- M'-YTaO4 (space group #13), applied [010]–[001] shear of +1.2%: DFT (PBEsol) theoretical electronic band gap 4.03 eV [observed: YTaO4 (P2/c): optical gap 5.1 eV (at an unstated temperature, from absorption and luminescence, on a powder)]
- YFe2C6 (space group #191), constrained to the YFe2O6 lattice: DFT (LDA) net magnetization 0.37 Bohr magnetons per atom
- Ca2MnRh3 (space group #166): N12 density of electronic states g(E) within roughly 0.4 eV on either side of the Fermi level 0.840 states/eV per atom, largest local spin magnetic moment μ_spin 3.021 μB
- TiV2W (space group Immm), -2% biaxial strain in the (100) plane: DFT (r2SCAN) theoretical electronic band gap 0.00 eV
- C5H5NS3 (space group #2): rVV10 enthalpy of formation -0.02 eV/atom
- Pd3Si4 (space group #12), +3% (100) biaxial strain: DFT (PBEsol) theoretical electronic band gap 0.00 eV
- Co3PtSe4S4 (space group C2/m): DFT (LDA) density of electronic states g(E) within roughly 0.4 eV on either side of the Fermi level 0.653 states/eV per atom
- CrPt6As (space group #123): PET-OMat-S (machine-learned potential) (remark: without LO-TO splitting) highest phonon wavenumber at q = 0 (without LO–TO splitting) 204 cm⁻¹